First-principles data

Q: What does HSE06 give for zinc-blende GeSi (F-43m, no. 216)?
A: The calculated direct band gap is 2.54 eV and the calculated electronic band gap Eg with SOC included is 1.03 eV.
In the lab, Si0.5Ge0.5 (alloy, amorphous) shows an optical gap of 1.43 eV (film, hydrogenated a-Si,Ge:H, about 50 at.% Ge, magnetron sputtered, Tauc plot).

Task: estimate the HSE06 result for SrGeSe2 (Cc, no. 9).
Answer: calculated direct band gap 2.11 eV

Task: estimate the HSE06 result for NbCuF6 (R-3, no. 148).
Answer: calculated direct band gap 1.93 eV

Task: estimate the HSE06 result for AlTeI (Pnnm, no. 58).
Answer: calculated direct band gap 3.10 eV

Task: estimate the r²SCAN+rVV10 result for Ca3Cs2I8 (P-1, no. 2) (spin-unpolarized).
Answer: calculated direct band gap 4.42 eV

Q: What does HSE06 give for orthorhombic Zn2BaAs2?
A: The calculated direct band gap is 0.72 eV and the calculated electronic band gap Eg with SOC included is 0.65 eV.
When Zn2BaAs2 (tetragonal ThCr2Si2-type (beta), I4/mmm) is measured, the band gap is 0.23 eV (ceramic, four-probe dc conductivity).

Q: What does HSE06 give for LiGe3SbTe5 (Cm, no. 8)?
A: The calculated direct band gap is 0.94 eV and the calculated electronic band gap Eg with SOC included is 0.63 eV.

Q: What does HSE06 give for Ca4Sb2Te (I-42d)?
A: The calculated direct band gap is 2.08 eV and the calculated electronic band gap Eg with SOC included is 1.66 eV.